Computed values

r²SCAN+D3 run on Mo3Ni2O8 (space group P63mc) (remark: D3 may have made this false) finished: V/N = 10.7 Å³/atom
r2SCAN run on Li2NbO3 (space group P-1) finished: V/N = 9.4 Å³/atom
r2SCAN run on Ba5Ge2As (space group I4/mcm) finished: V/N = 37.3 Å³/atom
r2SCAN run on V4CsS8 (space group C2) finished: V/N = 25.9 Å³/atom
r2SCAN run on ReBa3N4 (space group Pmn21) finished: V/N = 22.6 Å³/atom
r²SCAN+U run on MgCo3FeO8 (space group C2/m) finished: V/N = 10.5 Å³/atom
r²SCAN+rVV10 run on Ba4AuSbI2 (space group P2/m) finished: V/N = 43.1 Å³/atom
r2SCAN run on NbTiZr (space group I212121) finished: V/N = 19.8 Å³/atom
r2SCAN run on Al2PtBa2 (space group R-3m) finished: V/N = 33.3 Å³/atom
r2SCAN run on BaLa2Ru (space group Pmmn) finished: V/N = 38.7 Å³/atom
r2SCAN run on Y4N2S (space group C2/m) finished: V/N = 19.4 Å³/atom
r²SCAN+U run on CoNiAg2F7 (space group Imma) finished: V/N = 12.9 Å³/atom
r²SCAN+U run on CoNiKF6 (space group C2) finished: V/N = 15.1 Å³/atom
revTPSS run on CoSb3 (space group Im-3) finished: V/N = 22.7 Å³/atom; vs experimental value: volume 23.69 Å³/atom (diffraction)